Simulation summary

| Formula | Space group | Case | Functional | Remark | Result | observed |
|---|---|---|---|---|---|---|
| Li2AgAl | F-43m | - | DFT (r2SCAN) | without LO-TO splitting | maximum zone-center phonon frequency (no LO-TO splitting) 394 cm⁻¹ | - |
| isoferroplatinum (FePt3) | - | with the lattice vectors of VPt3 | DFT (PBEsol) | - | density of states within about 0.2 eV of the Fermi energy 1.152 states/eV per atom; average Fermi velocity 3.131 10⁵ m/s; spin polarisation near the Fermi level -38.26 %; maximum local spin moment 3.211 Bohr magnetons; Drude plasma energy ħω_p averaged over directions 5.812 eV; orientation-averaged ρλ product 7.535 10⁻¹⁶ Ω m² | unstrained FePt3 (Pm-3m): ordered moment 3.3 μB (for Fe) |
| FeCo2Pt | Pmm2 | - | LDA (VWN) | - | net magnetization 1.53 μ_B/atom | - |
| HfPbGe2 | P-4m2 | - | DFT (PBEsol) | - | calculated band-gap energy 0.00 eV | - |
| Fe2PdNiB2 | Fmm2 | with the lattice vectors of Fe2CoNiB2 | revPBE | - | net magnetization 0.64 μ_B/atom | - |
| ZrGeSi4N8 | F-43m | - | PET-MAD-S 1.6+D3(BJ) (machine-learned potential) | - | heat of formation -1.01 eV atom⁻¹ | - |
| ZnCuO2 | P4mm | - | DFT (LDA) | doubtful: it includes the strain energy of another functional's geometry | heat of formation -0.87 eV atom⁻¹ | - |
| Cs2HF | R-3m | uniaxial ε_[0001] = +2.4%, ε_⊥ = 0 | HSE06@PBE | - | calculated minimum direct band gap 4.389 eV | - |
| ordered In0.5Ga0.5Se | - | 2D sheet | PET-OMAD-S+D3(BJ) (machine-learned potential) | - | minimum optical phonon frequency ω_min at the Γ point (imaginary modes negative) 39.11 cm⁻¹ | - |
| Hf2ZrNbO8 | P-4m2 | -1.5% uniaxial strain along [110] | DFT (PBE) | doubtful: the average over energy may be far from the value at the Fermi level itself, and can even change the other way | density of states within about 0.4 eV of the Fermi energy 0.263 states/eV per atom | - |
| Si2N2O | Cmc21 | - | DFT (PBE) | - | atomic volume 12.1 Å³/atom | volume 11.82 Å³/atom (diffraction) |
| Re2Pt2SnSb | R3m | - | PET-OMat-S (machine-learned potential) | - | minimum optical phonon frequency ω_min at the Γ point (imaginary modes negative) 33.64 cm⁻¹ | - |
| ZrNbN2 | I41/amd | - | DFT (PBE) | - | density 7.701 g cm⁻³; average nearest-neighbour interatomic distance 2.241 angstrom; unit-cell edge length a 4.510 angstrom; unit cell dimension c 8.996 angstrom; average Zr-site bond length (6 nearest neighbors) 2.257 angstrom | - |
| PbO | P42/mmc | - | PET-OMat-S (machine-learned potential) | - | atomic volume 21.0 Å³/atom | PbO (P4/nmm): volume 19.64 Å³/atom (2 K, diffraction) |
| Zn3InGaO6 | R3m | at 12 GPa | DFT (PBEsol) | - | hole effective mass m_h* harmonically averaged over directions 0.988 mₑ | - |
| Hf4MoSe10 | - | sheet | DFT (LDA) | - | calculated band-gap energy 0.00 eV | - |
| DyNbS4 | I-4m2 | external pressure of 2 GPa | DFT (PBEsol) | doubtful | density of states within about 0.2 eV of the Fermi energy 1.136 states/eV per atom | - |
| ordered W0.5Mo0.5Se0.5Te1.5 | P3m1 | - | r2SCAN+rVV10 | - | calculated band-gap energy 0.66 eV | - |
| ordered W0.5Mo0.5O2 | P-6m2 | -0.5% strain applied along the [1-100] axis | DFT (LDA) | without LO-TO splitting | maximum zone-center phonon frequency (no LO-TO splitting) 749 cm⁻¹ | - |
| AgCu4As3S4 | Pm | (001)-plane biaxial strain: +1.5%, cell clamped out of plane | DFT (PBE) | - | density of states within about 0.4 eV of the Fermi energy 0.337 states/eV per atom; E_strain 3.678 meV per atom; mean biaxial stress (tension positive) 1.959 GPa | - |
| PbSnAs2 | R3m | -0.8% biaxial strain parallel to (0001) | PBE+D3(BJ) | - | atomic volume 33.3 Å³/atom | - |
| ZrO2 | P42/nmc | +3% uniaxial strain along [110] | DFT (PBEsol) | - | unit-cell edge length a 3.628 angstrom; unit cell dimension c 5.159 angstrom; density 6.030 g cm⁻³; average nearest-neighbour interatomic distance 2.086 angstrom; smallest first-neighbour distance of oxygen 2.086 angstrom; distance from O to its farthest first-shell neighbor 2.086 angstrom | unstrained ZrO2 (tetragonal, P42/nmc): a = 5.11 Å (face-centred fluorite-type cell), density 6.1 g/cm³ (theoretical density) |
| Ba2TiSnO6 | P4/mmm | (001)-plane biaxial strain: +2.4%, cell clamped out of plane | rigid-ion Morse (force field) | - | E_strain 16.16 meV per atom; mean biaxial stress (tension positive) 7.529 GPa | - |
| Hf2Au | I4/mmm | +1.5% biaxial strain in the (001) plane, other dimensions held | DFT (PBEsol) | without LO-TO splitting | maximum zone-center phonon frequency (no LO-TO splitting) 160 cm⁻¹ | - |